Computed values

According to PBE+D3(BJ), a two-dimensional structure of LiOH (P4/nmm) (number of layers: 1) has a ΔEf of -1.55 eV/atom.
At the PBEsol level, chalcopyrite AgGaSe2 (I-42d) (remark: doubtful: it includes the strain energy of another functional's geometry) shows a ΔEf of -0.40 eV/atom. Measurements on AgGaSe2 (I-42d) find a formation enthalpy of -239.4 kJ/mol (298 K, EMF).
At the optB88-vdW level, Hf2Zr3N5 (R-3m) shows a ΔEf of -2.06 eV/atom.
At the PBE level, Mn3Ni6InGa2 (P-3m1) shows a ΔEf of -0.21 eV/atom.
At the SCAN level, SiGe (Ama2) (remark: doubtful: it includes the strain energy of another functional's geometry) shows a ΔEf of 0.02 eV/atom.
At the LDA level, BeAl2O4 (P21/m) shows a ΔEf of -3.22 eV/atom. As measured, BeAl2O4 (Pnma) has a formation enthalpy of -2301 kJ/mol (298 K, Kubaschewski's thermochemical tables).
At the PET-MAD-S 1.6 (machine-learned potential) level, orthorhombic GeSe (remark: doubtful: it includes the strain energy of another functional's geometry) shows a ΔEf of -0.18 eV/atom. In experiments on it, the formation enthalpy is -50.3 kJ/mol (298.15 K, fluorine combustion calorimetry).
According to LDA, ScSbSe2Te (R3m) (remark: doubtful: it includes the strain energy of another functional's geometry) has a ΔEf of -0.85 eV/atom.
According to PBEsol, La4Hf3ZrO14 (R-3m) (remark: doubtful: it includes the strain energy of another functional's geometry) has a ΔEf of -3.67 eV/atom.
According to PBE, BiCuSeO (P4/nmm) has a ΔEf of -0.66 eV/atom.
At the PBE level, Zr2NiP (P21/m) shows a ΔEf of -1.02 eV/atom.
At the PET-OMAD-S (machine-learned potential) level, AuCuSn2 (P-3m1) shows a ΔEf of -0.15 eV/atom.
At the PBE+D3(BJ) level, AlBPN (Pmc21) (remark: doubtful: it includes the strain energy of another functional's geometry) shows a ΔEf of -0.62 eV/atom.
At the SevenNet-l3i5 (machine-learned potential) level, SnGe3SeSTe2 (Pm) shows a ΔEf of -0.20 eV/atom.
According to PBEsol, GaAl (Pm) has a ΔEf of 0.02 eV/atom.
At the MACE-MPA-0+D3(BJ) (machine-learned potential) level, a two-dimensional structure of Al2TeSe shows a ΔEf of -0.42 eV/atom.